First-principles data

When VAu4 [C2/m] is calculated with HSEsol, the theoretical bandgap is 0.0 eV.
We ran GW (G₀W₀@r2SCAN) on trigonal ScNaTe2 [P-3m1] and found that its theoretical bandgap is 2.0 eV. As measured, ScNaTe2 (R-3m) has a band gap of 1.2 eV (powder, optical absorption).
When monoclinic barium triselenide (BaSe3) [Pc] is calculated with r2SCANh+SOC (remark: doubtful: it relaxed to a cell whose proportions differ from the given one's by over 8%), the theoretical bandgap is 1.5 eV. Measurements on BaSe3 (P-421m) find a band gap of 1.6 eV (powder, optical absorption edge).
We ran hybrid DFT (HSE06) on tetragonal MgZn2Se3 [P-4m2] and found that its theoretical bandgap is 2.7 eV.
When tetragonal CuAgZnGeS4 [I-4] (+3.38% shear strain between [110] and [001]) is calculated with HISS, the theoretical bandgap is 2.2 eV.
When tetragonal InGa2P3 [I-4m2] (at 4 GPa) is calculated with DFT (PBEsol), the theoretical bandgap is 1.3 eV.
When Rh3Sn [P63/mmc] is calculated with hybrid DFT (HSE06), the theoretical bandgap is 0.0 eV.
When orthorhombic Fr2AsP2 [Fmmm] is calculated with hybrid DFT (HSE06), the theoretical bandgap is 1.2 eV.
We ran DFT-LDA on monoclinic K2Li2MgZnTe4 [Cm] and found that its theoretical bandgap is 1.0 eV.
We ran hybrid DFT (HSE06) on orthorhombic Li2SiSe3 [Imm2] and found that its theoretical bandgap is 1.8 eV.
We ran RS-DDH on monoclinic KSeO2H [P21/m] and found that its theoretical bandgap is 5.2 eV.
We ran MS2 on monoclinic AlLa2 [C2/c] and found that its theoretical bandgap is 0.0 eV.
When orthorhombic In5As3SO2 [Pmm2] is calculated with DFT-LDA, the theoretical bandgap is 0.0 eV.
When W2PtNi [Pmm2] is calculated with hybrid DFT (HSE06), the theoretical bandgap is 0.0 eV.
When monoclinic LiMnO2 [C2/m] is calculated with MS-PBEl (remark: not the ground state), the theoretical bandgap is 1.3 eV.
When orthorhombic Y2MnFe3Al4C2 [Fmmm] is calculated with vdW-DF-cx, the theoretical bandgap is 0.0 eV.
We ran TASK on rhombohedral strontium titanate (SrTiO3) [R-3] (+1.5% biaxial strain in the (10-10) plane) and found that its theoretical bandgap is 4.5 eV. Measurements on unstrained SrTiO3 (cubic perovskite, Pm-3m) find a band gap of 3.3 eV (indirect, approximate).
We ran hybrid DFT (HSE06) on γ′-trinickel aluminide [Pm-3m] (+2.4% biaxial strain in the (110) plane) and found that its theoretical bandgap is 0.0 eV. In experiments on unstrained Ni3Al (Cu3Au type, Pm-3m), the band gap is 0 eV (a metal, no gap).
We ran PBEsol+DMFT on tetragonal TiRhAl2 [P4mm] and found that its theoretical bandgap is 0.0 eV.
When tetragonal ordered Ba0.25Ca0.75Se [P4/mmm] (at 6 GPa) is calculated with hybrid DFT (HSE06), the theoretical bandgap is 2.6 eV.
We ran hybrid DFT (HSE06) on InAlPSb [Pmm2] (-2% biaxial strain in the (001) plane) and found that its theoretical bandgap is 0.8 eV.
We ran HSE03+SOC on monoclinic VB3 [C2/m] and found that its theoretical bandgap is 0.0 eV.
We ran hybrid DFT (HSE06) on tetragonal YSbO2F2 [P-4m2] and found that its theoretical bandgap is 2.0 eV.
We ran N12 on monoclinic VCrNi10 [C2/m] and found that its theoretical bandgap is 0.0 eV.